Computed values

Formula	Space group	System	Theory	Remark	Result	expt.
ordered ZnSn0.5Ge0.5O3	R3, No. 146	-	PBE	-	formation energy -1.5 eV/atom	-
Au3Cu	Pm-3m	-1% uniaxial strain along [001]	PBEsol	-	volume 16 Å³/atom	unstrained Au3Cu (Pm-3m): volume 15.76 Å³/atom (diffraction)
Zn3Ge2	P4/mbm, No. 127	at 12 GPa	PBE	-	calculated band gap 0.0 eV	-
Zn2STe	P3m1	-2.25% uniaxial strain along [1-100]	GLLB-SC	-	calculated smallest direct gap 0.629 eV	-
ordered Mg0.25Cd0.5Zn0.25O	P3m1, No. 156	-	SevenNet-l3i5 (machine-learned potential)	-	volume 15 Å³/atom	-
ordered InSe0.25S0.75	P3m1, No. 156	-	PBE+D3(BJ)	-	mean electron effective mass 0.12 m_e	-
quartz (SiO2)	P3221, No. 154	-	LDA	-	mean electron effective mass 0.49 m_e	SiO2 (amorphous): electron mass 0.5 m_e (film, tunnelling effective mass, thermally grown thin oxide, Fowler-Nordheim tunnelling)
CdI2-type MgI2	P-3m1	-	PET-OMat-S+D3(BJ) (machine-learned potential)	-	bulk modulus 18 GPa	-
ScPb2NbO6	Pmm2	-	PBE	doubtful	hole mass (harmonic mean over directions) 0.623 m_e	-
δ3-MoN	-	-	PET-OMat-S (machine-learned potential)	-	volume 10 Å³/atom	volume 10.01 Å³/atom (diffraction)
BaCuTeF	P4/nmm, No. 129	-	MACE-MPA-0 (machine-learned potential)	-	volume 24 Å³/atom	-
ZnAl2	P-3m1	-	PET-OMat-S (machine-learned potential)	-	volume 16 Å³/atom	-
BaPbHf2O6	P4/mmm	-	revPBE	-	calculated band gap 3.5 eV	-
MnS	P63/mmc, No. 194	-2.4% uniaxial strain along [11-20], other dimensions held	PBE	doubtful	density of states within about 0.2 eV of the Fermi level 0.117 states/eV per atom	-
CdSn3Mg2O6	P4mm, No. 99	-	MACE-MPA-0 (machine-learned potential)	doubtful: it includes the strain energy of another functional's geometry	formation energy -1.6 eV/atom	-
clinopyroxene CaCoSi2O6	-	-2% uniaxial strain along [010]	rigid-ion Morse (force field)	-	energy relative to the unstrained cell 1.872 meV/atom; uniaxial stress, positive in tension -2.675 GPa	-
Fe4Co3Pd	Cmmm, No. 65	-	EAM (force field)	without LO-TO splitting	highest zone-center phonon frequency 295 cm-1	-
Ge2Sb2Se5	P-3m1, No. 164	-	rev-vdW-DF2	-	volume 25 Å³/atom	-
CoPd	P-6m2, No. 187	-	PBE	doubtful: it includes the strain energy of another functional's geometry	formation energy 0.1 eV/atom	-
RuNiAl2	Fm-3m, No. 225	-	PBE	-	bulk modulus 182 GPa	-
Al2SbAs	R3m	-2.4% biaxial strain in the (0001) plane, other dimensions held	WC	doubtful: it includes the strain energy of another functional's geometry	energy relative to the unstrained cell -1.774 meV/atom	-
BaBe3O4	P-62c, No. 190	-	PBE	-	bulk modulus 133 GPa	-
Pb2NiWO6	Fm-3m	-	PBEsol	-	net magnetic moment 0.2 μB/atom	-
Cs2TiF6	P-3m1	on the lattice of Cs2HfF6	HSE06	-	calculated band gap 7.2 eV	-